DFT results

Compound	Space group	experimental value	Method	Remark	Energy of formation [eV/atom]
SnGe2Si5	#25	-	r²SCAN	-	0.08
MgZn5Se6	#156	-	SOGGA	doubtful: it includes the strain energy of another functional's geometry	-0.69
Ti6MoW3Al2	I4mm	-	BEEF-vdW	-	-0.16
CaCd2Ag2	#139	-	optB88-vdW	-	-0.18
NaGaVO4	#82	-	LDA	doubtful: it includes the strain energy of another functional's geometry	-2.24
CaBiF5	C2/c	-	SOGGA	-	-3.00
TaWMoP3	Cm	-	LDA	doubtful: it includes the strain energy of another functional's geometry	-0.75
Ga4AlAs5	#82	-	LDA	-	-0.36
Zr2GaN	#166	-	PET-OMat-S (machine-learned potential)	-	-1.16
NiAl4Ge	#123	-	RPA@r2SCAN	-	-0.25
Pt3Si2	#63	-	r²SCAN	-	-0.67
CaLaRuCu	Amm2	-	r²SCAN	-	-0.12
Mg2HgSn	#225	-	PET-MAD-S 1.6 (machine-learned potential)	-	-0.15
NaZr2PTe2	#166	-	BLYP	doubtful: it includes the strain energy of another functional's geometry	-1.13
CsKPbF6	#149	-	SevenNet-l3i5 (machine-learned potential)	-	-2.47
V3IrGeSi3	#146	-	PBEsol	-	-0.52
Ta3Ru	#225	-	HSE06	doubtful: it includes the strain energy of another functional's geometry	-0.29
AgSnCl3	#1	-	PBEsol	-	-0.79
Ba4ZnCd3Sn4	#44	-	SOGGA	doubtful: it includes the strain energy of another functional's geometry	-0.54
WCr2	Fd-3m	-	optB86b-vdW	-	0.07
HfTiO4 (hafnium titanate)	#109	HfTiO4 (orthorhombic alpha-PbO2 type, disordered, Pbcn): formation enthalpy = -2034 kJ/mol (powder, 298 K, oxide-melt solution calorimetry with tabulated oxide enthalpies)	PBEsol	-	-3.29
TiMo3S6Te2	#156	-	HSE06+D3(BJ)	-	-0.94
CaBi2S3O	#8	-	r²SCAN	-	-1.16
hexagonal divanadium nitride	-	formation enthalpy = -264.5 kJ/mol (298 K)	N12	-	-0.95